DFT results

Zr2CoNiSi2 (#26) / PBEsol / volume: 14.5 Å³ per atom
KCuS (#63) / PET-MAD-S 1.6+D3(BJ) (machine-learned potential) / volume: 20.9 Å³ per atom
ordered Mo3Sb0.5As0.5 (#200) / SG4 / volume: 15.5 Å³ per atom
Sn6S2SeTe3 (#12) / r²SCAN / volume: 28.6 Å³ per atom
Co2AgCu (#139) / EAM (force field) (remark: doubtful: it relaxed to a cell whose proportions differ from the given one's by over 8%) / volume: 13.1 Å³ per atom
Hf3BSe3 (#11) / r²SCAN / volume: 20.1 Å³ per atom
Hg2GePbP4 (#82) / PBEsol / volume: 24.4 Å³ per atom
SiC (P42/mnm) / N12 / volume: 10.5 Å³ per atom [measured: SiC (R3m): volume = 10.35 Å³/atom (diffraction)]
Al8P5BiAs2 (Pm) / GFN1-xTB (tight binding) / volume: 23.0 Å³ per atom
AgBi2Se3Cl (#11) / PBEsol / volume: 24.8 Å³ per atom [measured: volume = 25.25 Å³/atom (diffraction)]
ordered BiSbS1.5Te1.5 (#6) / rVV10 / volume: 31.1 Å³ per atom
BiSbSSeTe (#6) / HSE06+D3 / volume: 29.3 Å³ per atom
LaNiGe (P4/nmm) / MACE-MPA-0 (machine-learned potential) / volume: 21.0 Å³ per atom
SrZrSe3 (#62) / PET-OMAD-S (machine-learned potential) / volume: 24.9 Å³ per atom
URh2B2C (Fmmm) / PET-OMat-S (machine-learned potential) / volume: 12.3 Å³ per atom
TiV3N2 (#74) / PET-OMAD-S (machine-learned potential) / volume: 10.7 Å³ per atom
Sn2CdS3 (#139) / HISS / volume: 23.8 Å³ per atom
MgSnO3 (#63) / vdW-DF2 / volume: 11.7 Å³ per atom
Zr2Pt2SnSi (R3m) / PBEsol / volume: 19.9 Å³ per atom
V2SnPtS7Te (#8) / PBEsol / volume: 20.5 Å³ per atom
MoPAs (Cmc21) / r²SCAN / volume: 15.8 Å³ per atom
Hf5TeSe7 (#8) / PBEsol / volume: 23.0 Å³ per atom
TiV2Ir (#216) / r²SCAN / volume: 13.9 Å³ per atom
SnO2 (Pnma) / MACE-MPA-0 (machine-learned potential) / volume: 14.2 Å³ per atom [measured: SnO2 (P42/mnm): volume = 11.92 Å³/atom (diffraction)]
LuCuO3 (R-3c) / SevenNet-0 (machine-learned potential) / volume: 10.6 Å³ per atom
SrHfSb2 (#166) / r²SCAN / volume: 30.1 Å³ per atom
BaBi2F12 (P-1) / rVV10 / volume: 15.0 Å³ per atom
MoPtPdNi (P4mm) / PET-OMat-S (machine-learned potential) / volume: 14.3 Å³ per atom
Rb3NbSe3Te (#36) / PET-OMAD-S+D3(BJ) (machine-learned potential) / volume: 33.8 Å³ per atom
Ti5RhPd4 (#123) / r²SCAN / volume: 15.2 Å³ per atom
RbNa2Au3Sb2 (R-3m) / PBEsol / volume: 26.3 Å³ per atom
Ta2VMn3 (#194) / GAM (remark: doubtful) / volume: 14.1 Å³ per atom